First-principles data

r2SCAN gives monoclinic Al₂InGa₅As₇Sb [Pm] (-0.5% strain applied along the [001] axis) a volume per atom of 24.2 Å^3/atom. r2SCAN predicts that monoclinic CaBiSe₂Br [C2/m] has a volume per atom of 30.7 Å^3/atom. SevenNet-l3i5 (machine-learned potential) gives triclinic Zn₂Sn₂BiAsSb₂ [P1] (-2.4% strain applied along the [001] axis) a volume per atom of 31.5 Å^3/atom. Experiment gives C3H12GaN (R3m) a volume of 9.78 Å³/atom (150 K, diffraction). rVV10 gives rhombohedral C₃H₁₂GaN [R3m] (remark: doubtful) a volume per atom of 9.2 Å^3/atom. r2SCAN+SOC gives trigonal Nb₃TiC₂Ge₂ [P3m1] a volume per atom of 14.1 Å^3/atom. PBEsol predicts that trigonal magnesium mercury sulfide (MgHg₂S₃) [P3̄m1] has a volume per atom of 19.6 Å^3/atom. HSE06 predicts that RbKAg2Te2 [P-3m1] has a volume per atom of 33.9 Å^3/atom. PET-MAD-S 1.6 (machine-learned potential) gives hexagonal nickel carbide (Ni₃C) [P6₃22] ((101̄0)-plane biaxial strain: +2.25%) a volume per atom of 9.8 Å^3/atom. HSE06 gives hexagonal Lu-Au compound LuAu₂ [P6/mmm] a volume per atom of 21.1 Å^3/atom. rVV10 predicts that tetragonal Ta-Pt compound Ta₂Pt [I4/mcm] has a volume per atom of 18.3 Å^3/atom. PBEsol gives orthorhombic Pd-Cd-Ag compound Pd₄Cd₃Ag₂ [Immm] a volume per atom of 16.4 Å^3/atom. r2SCAN predicts that orthorhombic La-Ru-Rh-Pt compound LaRuRhPt₃ [Imma] has a volume per atom of 18.1 Å^3/atom.